Calculated properties

PBE+D3(BJ) gives WSSe (P-6m2) (P-6m2 order with 35% unlike pairs) a cell volume per atom of 18.6 Å³/atom.
SCAN predicts that periclase (MgO) (biaxially strained by +2.4% in the (001) plane) has a cell volume per atom of 9.6 Å³/atom. Experiment gives unstrained MgO (Fm-3m) a volume of 9.34 Å³/atom (diffraction).
PBE gives rhombohedral Hf<sub>2</sub>Ti<sub>3</sub>CN<sub>4</sub> (R3m, rhombohedral) (biaxially strained by -3% in the (0001) plane) a cell volume per atom of 10.2 Å³/atom.
rigid-ion Morse (force field) predicts that tetragonal SrSnO<sub>3</sub> (P4/mbm, tetragonal) has a cell volume per atom of 13.4 Å³/atom. When SrSnO3 (Pnma) is measured, the volume is 13.13 Å³/atom (diffraction).
PBEsol gives trigonal TaNbN<sub>2</sub> (P3m1, trigonal) a cell volume per atom of 12.8 Å³/atom.
PBEsol gives rhombohedral GaAlP<sub>2</sub> (R3m, rhombohedral) a cell volume per atom of 20.3 Å³/atom.
rev-vdW-DF2 predicts that hexagonal BN ([11-20] axis strained uniaxially by -2.4%) has a cell volume per atom of 8.7 Å³/atom. As measured, unstrained BN (P63/mmc) has a volume of 9.04 Å³/atom (diffraction).
SevenNet-l3i5 (machine-learned potential) gives tetragonal Ba<sub>3</sub>HfZr<sub>2</sub>O<sub>9</sub> (P4/mmm, tetragonal) a cell volume per atom of 15.2 Å³/atom.